[LDA] cubic IrPd3 (space group #221): average volume per atom = 13.9 A^3/atom
[CHGNet 0.3.0 (machine-learned potential)] In2GaAlN4 (space group P3m1): average volume per atom = 13.5 A^3/atom
[PBEsol+D3] orthorhombic Ga2AlPAs2 (space group #44): average volume per atom = 21.8 A^3/atom
[GGA-PBE] cubic ordered CdTe0.75Se0.25 (space group #215): average volume per atom = 34.7 A^3/atom
[rVV10] SnBiSbS4 (space group R3m): average volume per atom = 25.9 A^3/atom
[PBE+D3(BJ)] rhombohedral NiTiCl6 (space group #146): average volume per atom = 22.3 A^3/atom
[PW91] orthorhombic IrNi2Cu (space group #47): average volume per atom = 12.1 A^3/atom
[GGA-PBEsol] monoclinic ordered Sc0.6Al0.4N (space group #12): average volume per atom = 10.1 A^3/atom
[MACE-MPA-0 (machine-learned potential)] pyrite-type platinum diphosphide (space group #205): average volume per atom = 15.9 A^3/atom; vs lab value: volume 15.40 Å³/atom (diffraction)
[PET-OMat-S (machine-learned potential)] orthorhombic ordered KCl0.6Br0.4 (space group #71): average volume per atom = 34.6 A^3/atom
[MACE-MPA-0 (machine-learned potential)] monoclinic Ti2SiO6 (space group #5): average volume per atom = 17.3 A^3/atom
[PET-OMAD-S (machine-learned potential)] monoclinic Bi2Sb2SeTe5 (space group #8): average volume per atom = 31.6 A^3/atom